Computed values

HgZn2Te3 (Cm), Sb substituting for Te (site 1 of 6), 1 in 18
functional: r2SCAN+D4
calculated widest gap near the Fermi level: 0.808 eV
calculated gap between filled and empty levels: 0.000 eV

orthorhombic Sc$_3$Ga$_3$Al$_2$N$_8$ (Cmm2), neutral missing Ga atom (site 2 of 2), calculated in a cell of 32 atoms
functional: HSE06
remark: doubtful
calculated widest gap near the Fermi level: 0.914 eV

orthorhombic Al$_8$P$_7$As (Amm2)
functional: HSE06
calculated widest gap near the Fermi level: 2.135 eV
calculated gap between filled and empty levels: 2.135 eV

orthorhombic Ga$_3$AlN$_4$ (Pmm2), Si substitutional on N (next to 1 Al and 3 Ga), 1/16 substitution
functional: DSH
remark: doubtful
calculated widest gap near the Fermi level: 1.423 eV
measured: Ga3AlN4 (alloy, P63mc): band gap 3.95 eV (film, 106 nm, 300 K, spectroscopic ellipsometry)

wolframite-type magnesium molybdate, In substitutional on Mo, 1/4 substitution
functional: HSE06
calculated widest gap near the Fermi level: 1.975 eV
calculated gap between filled and empty levels: 1.975 eV
net spin moment of the cell: 3 μB
largest spin moment on one atom: 0.834 μB
measured: MgMoO4 (C2/m): optical gap 4.97 eV (the energy at which the edge's Urbach tails converge, from 100 to 500 K, by optical absorption, on a single crystal)

tetragonal La$_2$MoO$_6$ (I4$_1$/acd), Se substitutional on O (4-fold site), 1/24 substitution
functional: r2SCAN+rVV10
calculated widest gap near the Fermi level: 1.790 eV
calculated gap between filled and empty levels: 1.790 eV
measured: La2MoO6 (I41/acd): optical gap 3.65 eV (at an unstated temperature, by reflection spectroscopy, on a powder)

chalcopyrite zinc silicon arsenide (I$\bar{4}$2d), Nb substitutional on Zn, 6.25% Nb doping
functional: HSE06
remark: doubtful
calculated widest gap near the Fermi level: 0.654 eV
measured: undoped ZnSiAs2 (I-42d): band gap 1.74 eV (experimental pseudodirect gap quoted from Landolt-Börnstein)

triclinic RaI$_4$ (P$\bar{1}$), S substitutional on I (site 2 of 4), 1/24 substitution
functional: HSE06
calculated widest gap near the Fermi level: 1.317 eV
calculated gap between filled and empty levels: 1.024 eV
net spin moment of the cell: 1 μB
largest spin moment on one atom: 0.279 μB